Simulation summary

Q: What does DFT-PBEsol give for ThCr2Si2-type BaRu2As2?
A: The volumetric mass density is 7.845 g/cm^3, the average nearest-neighbor distance is 2.615 Å, the length of lattice vector a is 4.146 Å, the c lattice constant is 12.05 Å and the average distance from the Ru site to its 4 nearest neighbors is 2.411 Å.
In experiments on it, a = 4.152, c = 12.25 Å (ThCr2Si2-type tetragonal, 300 K, powder XRD).

Q: What does DFT-r2SCAN give for Ag2ScSbSe4 [Cmme, orthorhombic]?
A: The volumetric mass density is 6.330 g/cm^3, the average nearest-neighbor distance is 2.762 Å, the length of lattice vector a is 8.024 Å, the unit cell dimension b is 11.46 Å, the c lattice constant is 7.965 Å and the average distance from the Sc site to its 6 nearest neighbors is 2.787 Å.

Task: estimate the r²SCAN+D3(BJ) result for C12H4P2Se2 [P-1, triclinic].
Answer: volumetric mass density 2.119 g/cm^3, average nearest-neighbor distance 1.331 Å, length of lattice vector a 3.936 Å, unit cell dimension b 8.469 Å, c lattice constant 17.45 Å and mean distance between the P site and its first-shell neighbors 1.555 Å

Task: estimate the DFT-r2SCAN result for Hf3V4N7 [C2/m, monoclinic].
Answer: volumetric mass density 9.736 g/cm^3, average nearest-neighbor distance 2.066 Å, length of lattice vector a 10.03 Å, unit cell dimension b 3.037 Å, c lattice constant 9.403 Å and ∠(a, c) of the conventional cell 93.83 degrees

Task: estimate the rVV10 result for InSbSe4 [P-1].
Answer: volumetric mass density 5.563 g/cm^3, average nearest-neighbor distance 2.639 Å, length of lattice vector a 8.434 Å, unit cell dimension b 9.431 Å and c lattice constant 9.846 Å

Q: What does DFT-r2SCAN give for K2Tl3 [I4/mmm, tetragonal]?
A: The volumetric mass density is 5.944 g/cm^3, the average nearest-neighbor distance is 3.237 Å, the length of lattice vector a is 7.125 Å, the c lattice constant is 15.22 Å and the mean distance between the Tl site and its first-shell neighbors is 3.120 Å.

Q: What does DFT-r2SCAN give for La2Co2Ga [R-3m]?
A: The volumetric mass density is 6.043 g/cm^3, the average nearest-neighbor distance is 2.550 Å, the length of lattice vector a is 4.120 Å, the c lattice constant is 26.10 Å and the average distance from the Ga site to its 6 nearest neighbors is 2.436 Å.

Q: What does rVV10 give for C6H8Tl2O4 [P-1, triclinic]?
A: The volumetric mass density is 4.208 g/cm^3, the average nearest-neighbor distance is 1.188 Å, the length of lattice vector a is 5.370 Å, the unit cell dimension b is 5.547 Å, the c lattice constant is 8.229 Å and the average distance from the Tl site to its 3 nearest neighbors is 2.203 Å.

Q: What does DFT-r2SCAN give for CoPd2Ge4 [C2/m, monoclinic]?
A: The volumetric mass density is 8.491 g/cm^3, the average nearest-neighbor distance is 2.425 Å, the length of lattice vector a is 12.10 Å, the unit cell dimension b is 3.233 Å, the c lattice constant is 6.261 Å and the ∠(a, c) of the conventional cell is 116.1 degrees.

Q: What does DFT-r2SCAN give for rutile RuO2?
A: The volumetric mass density is 7.064 g/cm^3, the average nearest-neighbor distance is 1.936 Å, the length of lattice vector a is 4.483 Å, the c lattice constant is 3.112 Å and the average distance from the Ru site to its 6 nearest neighbors is 1.970 Å.
In experiments on it, the density is 7 g/cm³ and a = 4.51, c = 3.11 Å (tetragonal).

Q: What does DFT-r2SCAN give for V2S3 [R-3c]?
A: The volumetric mass density is 4.226 g/cm^3, the average nearest-neighbor distance is 2.332 Å, the length of lattice vector a is 5.687 Å, the c lattice constant is 16.67 Å and the average distance from the S site to its 4 nearest neighbors is 2.357 Å.
As measured, V2S3 (phase not stated) has a density of 4.7 g/cm³ (specific gravity).

Q: What does DFT-r2SCAN give for AgCu2Sn4 [C2/m, monoclinic]?
A: The volumetric mass density is 7.981 g/cm^3, the average nearest-neighbor distance is 2.777 Å, the length of lattice vector a is 12.93 Å, the unit cell dimension b is 4.276 Å, the c lattice constant is 5.576 Å and the ∠(a, c) of the conventional cell is 106.6 degrees.

Q: What does DFT-HSE06 give for MgZnHg2SeTe3 [Amm2, orthorhombic]?
A: The volumetric mass density is 6.278 g/cm^3, the average nearest-neighbor distance is 2.666 Å, the length of lattice vector a is 8.904 Å, the unit cell dimension b is 8.958 Å and the c lattice constant is 12.64 Å.

Q: What does DFT-r2SCAN give for GaSc2N3 [Cmcm, orthorhombic] (Cmcm-type order, 67% pairs of dissimilar atoms)?
A: The volumetric mass density is 4.400 g/cm^3, the average nearest-neighbor distance is 2.040 Å, the length of lattice vector a is 3.565 Å, the unit cell dimension b is 18.92 Å and the c lattice constant is 4.513 Å.

Task: estimate the r²SCAN+rVV10 result for CuPbMg2O4 [Pmm2, orthorhombic].
Answer: volumetric mass density 5.331 g/cm^3, average nearest-neighbor distance 2.014 Å, length of lattice vector a 5.541 Å, unit cell dimension b 5.574 Å, c lattice constant 3.866 Å and average distance from the Cu site to its 4 nearest neighbors 1.961 Å

Task: estimate the DFT-r2SCAN result for TaMo15 [Pm-3m, cubic] (+1% biaxial strain parallel to (001)).
Answer: volumetric mass density 10.52 g/cm^3, average nearest-neighbor distance 2.740 Å, d_min(Ta–first shell) 2.765 Å, longest Ta bond length in the first coordination shell 2.765 Å and lattice strain perpendicular to the (001) planes -0.554 %